At the MACE-MPA-0 (machine-learned potential) level, Li₂ZrWO₆ (space group P4/m, No. 83) shows a compression modulus of 128 GPa.

At the PET-MAD-S 1.6 (machine-learned potential) level, Si₃Ge₇ (space group Cm, No. 8) shows a compression modulus of 71 GPa.

According to LDA, bcc Mo has a compression modulus of 297 GPa. As measured, it has a bulk modulus of 272.5 GPa (298 K, isothermal).

At the MACE-MPA-0 (machine-learned potential) level, L12 Fe₃Pt (space group Pm3̄m, No. 221) shows a compression modulus of 168 GPa.

At the GGA-PBE level, YScAl2O6 (space group P21/c) shows a compression modulus of 137 GPa.

At the MACE-MPA-0 (machine-learned potential) level, Cd4S2SeTe (space group P3m1) shows a compression modulus of 42 GPa.

According to GGA-PBEsol, Al2O3 (space group Pbcn) has a compression modulus of 242 GPa. In the lab, Al2O3 (R-3c) shows a bulk modulus of 255 GPa.

According to PET-OMAD-S (machine-learned potential), Ta4Si3Ge (space group Cmmm) has a compression modulus of 180 GPa.

At the GFN1-xTB (tight binding) level, WTiS₃Se (space group P3m1, No. 156) shows a compression modulus of 56 GPa.

At the PET-OMat-S (machine-learned potential) level, Mn₃FePt₁₂ (space group P4/mmm, No. 123) shows a compression modulus of 192 GPa.

According to GGA-PBE, PbSn₂C₃ (space group P3m1, No. 156) has a compression modulus of 103 GPa.

According to MACE-MPA-0 (machine-learned potential), Ca₂MgPbGe₂ (space group P4̄m2, No. 115) has a compression modulus of 36 GPa.